DFT results

At the r²SCAN level, Ca₃La₁₂Ni₅N₁₅ in P2 shows an elastic shear modulus of 52 GPa and an elastic modulus (E) of 137 GPa.
According to PBEsol+U+V (U and V by linear response), Sr₂MgRhO₆ in I4/m (element: Rh) has a PBEsol+U+V max. site moment of 1.18 μB.
At the r2SCAN+U level, vanadium dioxide(B) in C2/m shows a mean atomic volume of 11.4 Å³ per atom. As measured, VO2 (C2/m) has a volume of 11.42 Å³/atom (diffraction).
At the HSE06 level, BiCd3Br3 in Pm shows a calculated bandgap energy of 1.24 eV.
At the r²SCAN level, Ba₂Sr₂MnFeTa₂O₁₂ in C2/m shows a calculated bandgap energy of 0.27 eV.
At the r²SCAN level, GaNb₃N₆ in Pnma shows a mean atomic volume of 11.9 Å³ per atom.
At the r²SCAN level, Mg₂InRuO₆ in R3 shows a highest magnetic moment on any atom of 1.57 μB, a μ_0M_s of 0.00 T and a magnetic energy difference ΔE = E_other − EFM (lowest-energy other order) of -22.3 meV per magnetic atom.
According to r²SCAN, the (1 1 0) surface plane of Cr₃FeNiSiC in F4̄3m has an E_surf of 2.49 J m-2.
According to r2SCAN+U, NiTcO₃ in R3c has a highest magnetic moment on any atom of 1.65 μB, a μ_0M_s of 0.00 T and a magnetic energy difference ΔE = E_other − EFM (lowest-energy other order) of -116 meV per magnetic atom.
At the r²SCAN level, NbVAsP in P2₁/m shows an elastic shear modulus of 93 GPa and an elastic modulus (E) of 224 GPa.
According to r²SCAN, Tl₂Sn₂TaO₅ in P2₁/c has a mean atomic volume of 17.8 Å³ per atom.
According to r²SCAN, Cu₂RhTiO₆ in P2₁ has a crystal density of 6.06 g/cm3, an energy relative to competing phases of 56 meV/atom, a crystal binding energy relative to isolated atoms of 5.03 eV per atom and a N(EF) of 0.18 per eV per atom.